* KMn₄PCl₆ [F-43m]: r2SCAN+U calculated least direct gap 2.93 eV
* KCuF₄ [I4/mcm]: r2SCAN calculated least direct gap 2.11 eV
* famatinite-type Cu₃SbSe₄: HSE06 calculated least direct gap 0.28 eV, density 5.68 g/cm³, energy above competing phases -31 meV/atom; vs measured: band gap 0.3 eV (stannite type, 298 K), density 6 g/cm³ (298 K, pycnometric)
* Ra₂SrMoO₆ [I4/m]: HSE06 calculated least direct gap 3.53 eV
* ZrGe₂O₆ [P-31m]: PBE calculated least direct gap 3.62 eV
* NaLiBe₂N₂ [I4/mcm]: HSE06 calculated least direct gap 3.60 eV
* ZnHfF6 [P-31c]: PBE calculated least direct gap 6.17 eV
* BaCu₂GeSe₄ [P3₂21]: HSEsol calculated least direct gap 1.72 eV, density 5.57 g/cm³, energy above competing phases -27 meV/atom; vs measured: band gap 1.88 eV (powder); BaCu2GeSe4 (trigonal, P31): density 5.462 g/cm³ (single crystal, from X-ray cell)
* α-BiTaO₄: r2SCAN calculated least direct gap 3.57 eV; vs measured: BiTaO4 (P-1): band gap 3.06 eV (powder, UV-vis diffuse reflectance)
* Tl₂Pd₃S₄ [Fddd]: HSE06 calculated least direct gap 1.47 eV
* CdS [Pm-3n]: PBE calculated least direct gap 1.26 eV; vs measured: CdS (wurtzite, P63mc): band gap 2.45 eV
* K₂SO₄ [P6₃mc]: HSE06 calculated least direct gap 6.65 eV
* Ba₄Sb₂IBr [R-3m]: HSE06 calculated least direct gap 1.59 eV
* AgLaOS [P4/nmm]: HSE06 calculated least direct gap 2.36 eV, density 6.50 g/cm³; vs measured: density 6.3 g/cm³ (directly measured, not from X-ray cell, measured density)
* Ag₂PaF₇ [C2/c]: HSE06 calculated least direct gap 3.88 eV
* Pb₂MgF₆ [I4/mmm]: HSE06 calculated least direct gap 6.23 eV, density 7.42 g/cm³, energy above competing phases 29 meV/atom